Calculated properties

With WC, we obtain for B₄P₂AsSb (space group P3m1) (remark: doubtful: the gap is so narrow that the bands may be crossed or inverted) a calculated lowest direct bandgap of 1.109 eV.

With HISS, we obtain for K₂InGaH₄ (space group Amm2) a calculated lowest direct bandgap of 1.931 eV.

With DD-RSH-CAM, we obtain for AgZnF₃ (space group Pm3̄m) a calculated lowest direct bandgap of 7.659 eV.

Calculations on ordered Ga₀.₅Al₀.₅N (space group P4̄m2) with SG4 yield a calculated lowest direct bandgap of 2.680 eV.

With HSE06, we obtain for BN (space group P-6m2) (-3% uniaxial strain along [1-100]) a calculated lowest direct bandgap of 5.895 eV. When BN (hexagonal (layered), P63/mmc) is measured, the smallest direct gap is 6.42 eV (film, 300 K, photocurrent excitation spectroscopy).

With HSE06, we obtain for Ga₂AlP₃ (space group I4̄m2) ((001) biaxial strain, ε_∥ = +1.5%, ε_⊥ = 0) a calculated lowest direct bandgap of 2.439 eV.

Calculations on C₂HgN₂ (space group I4̄2d) (pressurized to 2 GPa) with rVV10 yield a calculated lowest direct bandgap of 4.601 eV.

Calculations on PbZn₂Te₃ (space group Imm2) with optB88-vdW yield a calculated lowest direct bandgap of 1.542 eV.

Calculations on GaAl₂N₃ (space group Imm2) (pressurized to 5 GPa) with DD-PBE0 yield a calculated lowest direct bandgap of 5.143 eV. As measured, GaAl2N3 (alloy, P63mc) has a band gap of 4.87 eV (film, optical transmittance and reflectance).

With LDA, we obtain for SrZn₂O₃ (space group Immm) (biaxial ε_∥ = -1.5%, (001) plane) a calculated lowest direct bandgap of 1.938 eV.

With PBEsol, we obtain for ordered Mg₀.₅Cd₀.₅O (space group R3m) a calculated lowest direct bandgap of 0.711 eV.

With LDA, we obtain for Ga₂B₄N₃P₃ (space group C222) (remark: doubtful: the gap is so narrow that the bands may be crossed or inverted) a calculated lowest direct bandgap of 0.227 eV.

Calculations on Cd8S6SeTe (space group R3m) (-1% uniaxial strain along [0001]) with HSE06 yield a calculated lowest direct bandgap of 0.598 eV, a strain-induced change in total energy of 0.576 meV per atom and a uniaxial tensile stress (negative in compression) of -0.678 GPa.

With MS0, we obtain for wolframite-type indium vanadate (space group P2/c) ((100) biaxial strain, ε_∥ = +1.5%, ε_⊥ = 0) a calculated lowest direct bandgap of 2.048 eV.

Calculations on TlSe-type In₀.₅Ga₀.₅Te (space group I4/mcm) with r²SCAN (remark: doubtful: the gap is so narrow that the bands may be crossed or inverted) yield a calculated lowest direct bandgap of 0.070 eV.

With ωB97X, we obtain for CuAlCOCl4 (space group P-1) (+0.5% uniaxial strain along [100]) (remark: doubtful: the cell may not be fully relaxed) a calculated lowest direct bandgap of 10.82 eV.

With HSE06, we obtain for Nb4Rh4Ga2BiSb (space group I-4) (on the lattice of Nb4Co4Ga2BiSb) a calculated lowest direct bandgap of 0.946 eV.

With PBEsol, we obtain for Hg₃HfTi₂N₆ (space group C2/m) (remark: doubtful: two programs disagree under PBEsol) a calculated lowest direct bandgap of 0.852 eV.

Calculations on CaZn₂PBr₃ (space group Pm) with HSE06 yield a calculated lowest direct bandgap of 2.762 eV.

With BEEF-vdW, we obtain for ordered AlSb₀.₆As₀.₄ (space group Cm) (biaxial ε_∥ = +1.5%, (001) plane) a calculated lowest direct bandgap of 1.072 eV.

Calculations on lanthanum scandate (space group P6̄m2) with LDA yield a calculated lowest direct bandgap of 1.597 eV. Measurements on LaScO3 (Pnma) find a band gap of 6.0 eV (onset of optical conductivity).

Calculations on Cs₄Sr₄AsPBi₂ (space group I4mm) with HSE06 yield a calculated lowest direct bandgap of 1.487 eV.

With DSH, we obtain for CdI2-type silicon disulfide (biaxial ε_∥ = +3%, (0001) plane) a calculated lowest direct bandgap of 3.194 eV.

With HISS, we obtain for PbZn2SeTe2 (space group Cm) (on the lattice of PbCd2SeTe2) a calculated lowest direct bandgap of 2.154 eV.

With PBEsol+D3(BJ), we obtain for CaNa2S2 (space group P-3m1) a calculated lowest direct bandgap of 3.090 eV.

Calculations on Sc2GaN3 (space group C2/c) (on the lattice of Sc2InN3) with HSE06 yield a calculated lowest direct bandgap of 2.556 eV.

Calculations on SrPbV₂O₈ (space group P3̄) (cell parameters taken from SrGeV₂O₈) with HSE06 yield a calculated lowest direct bandgap of 4.237 eV.

Calculations on PbGeSe₂ (space group P4/nmm) (cell parameters taken from PbSnSe₂) with PBEsol yield a calculated lowest direct bandgap of 0.476 eV.

Calculations on AlB₃N₄ (space group P4̄3m) (under uniaxial strain of +3% in the [111] direction, other dimensions fixed) with GLLB-SC yield a calculated lowest direct bandgap of 5.780 eV.

Calculations on B₃P₂N (space group P3m1) with HISS yield a calculated lowest direct bandgap of 2.622 eV, a reciprocal of the direction-averaged inverse hole effective mass of 0.374 m₀, a G_H of 166.4 GPa, an aggregate Young's modulus Y (VRH) of 397.6 GPa, a c11 of 408.3 GPa and a c12 of 151.5 GPa.

With PBEsol, we obtain for VOsSb (space group F4̄3m) (remark: doubtful: the gap is so narrow that the bands may be crossed or inverted) a calculated lowest direct bandgap of 1.054 eV.

With RS-DDH, we obtain for SrAlInSnO₆ (space group R3) (biaxial ε_∥ = +2%, (112̄0) plane) a calculated lowest direct bandgap of 5.660 eV.